Volume: theory against experiment

Ti8Se3 (C2/m): calculated: r²SCAN 16.58 Å³/atom | measured: 16.65 Å³/atom (diffraction)
novgorodovaite (Ca2(C2O4)Cl2·2H2O): calculated: PBE 12.34 Å³/atom; r²SCAN 11.75 Å³/atom; PBEsol 11.55 Å³/atom; PET-MAD-S 1.6 (machine-learned potential) 11.84 Å³/atom; SevenNet-0 (machine-learned potential) 12.34 Å³/atom; r²SCAN+rVV10 11.51 Å³/atom; PET-OMat-S+D3(BJ) (machine-learned potential) 11.77 Å³/atom; SevenNet-l3i5 (machine-learned potential) 12.32 Å³/atom | measured: 11.88 Å³/atom (diffraction)
Pr3Si2S8Cl (C2/c): calculated: r²SCAN 23.75 Å³/atom; r²SCAN+rVV10 23.31 Å³/atom | measured: 23.02 Å³/atom (diffraction)
NbBr4 (C2/m): calculated: vdW-DF-cx 27.1 Å³/atom; HSE06+D3 27.63 Å³/atom; r²SCAN+D3(BJ)-ATM 29.33 Å³/atom; LDA 26.07 Å³/atom; r²SCAN+rVV10 28.7 Å³/atom; PET-MAD-S 1.6+D3(BJ) (machine-learned potential) 28.93 Å³/atom; r²SCAN 30.96 Å³/atom; PBE+D3(BJ) 28.71 Å³/atom | measured: 28.93 Å³/atom (298 K, diffraction)
C2H12FeN10O6 (P-1): calculated: r²SCAN+rVV10 8.95 Å³/atom | measured: 9.81 Å³/atom (273 K, diffraction)
KNaThF6 (P-3): calculated: r²SCAN+rVV10 14.63 Å³/atom; PBE 15.72 Å³/atom; r²SCAN 14.96 Å³/atom | measured: 15.10 Å³/atom (diffraction)
α-Hg3S2Cl2 (I213): calculated: r²SCAN+rVV10 25.53 Å³/atom; HSE06+D3 25.14 Å³/atom | measured: 25.60 Å³/atom (diffraction); 25.52 Å³/atom (diffraction)
PbFCl-type LaSF: calculated: SevenNet-l3i5 (machine-learned potential) 19.24 Å³/atom; AM05 18.66 Å³/atom; r²SCAN+D4 18.94 Å³/atom; PBE 19.27 Å³/atom; PBEsol 18.41 Å³/atom; LDA 18.15 Å³/atom; HSE06 18.95 Å³/atom; r²SCAN 19.1 Å³/atom | measured: 18.96 Å³/atom (diffraction)
NaNd2IrO6 (P21/c): calculated: r²SCAN 12.94 Å³/atom | measured: 12.90 Å³/atom (diffraction)
Ba3Al2Si2 (Immm): calculated: r²SCAN 31.61 Å³/atom; PET-OMAD-S (machine-learned potential) 30.21 Å³/atom; PBEsol 30.31 Å³/atom; r²SCAN+rVV10 31.2 Å³/atom; MACE-MPA-0 (machine-learned potential) 31.34 Å³/atom; LDA 29.33 Å³/atom; PBE+D3 30.85 Å³/atom; PBE 31.51 Å³/atom | measured: 29.86 Å³/atom (diffraction)
C9H9NO2 (P-1): calculated: HSE06+D3 8.971 Å³/atom; r²SCAN+D3(BJ) 8.757 Å³/atom; r²SCAN+rVV10 8.71 Å³/atom; rVV10 8.762 Å³/atom | measured: 9.20 Å³/atom (150 K, diffraction); 9.22 Å³/atom (150 K, diffraction)
SrIrF6·2H2O (P21/c): calculated: r²SCAN 11.54 Å³/atom | measured: 11.71 Å³/atom (296 K, diffraction)
Cr3GeN (P-421m): calculated: PET-MAD-S 1.6 (machine-learned potential) 10.94 Å³/atom; r²SCAN+rVV10 12.41 Å³/atom; PBE 11.2 Å³/atom; r²SCAN 12.57 Å³/atom; PBEsol 10.81 Å³/atom | measured: 11.59 Å³/atom (diffraction)
C2H10GaN (C2/c): calculated: r²SCAN+rVV10 8.97 Å³/atom | measured: 10.00 Å³/atom (230 K, diffraction); 9.79 Å³/atom (150 K, diffraction)
C15H19IN2O4S2 (P1): calculated: r²SCAN+rVV10 10.31 Å³/atom | measured: 10.76 Å³/atom (193 K, diffraction)
MgCl2·12H2O (P21/c): calculated: r²SCAN+rVV10 10.21 Å³/atom | measured: 10.68 Å³/atom (150 K, diffraction)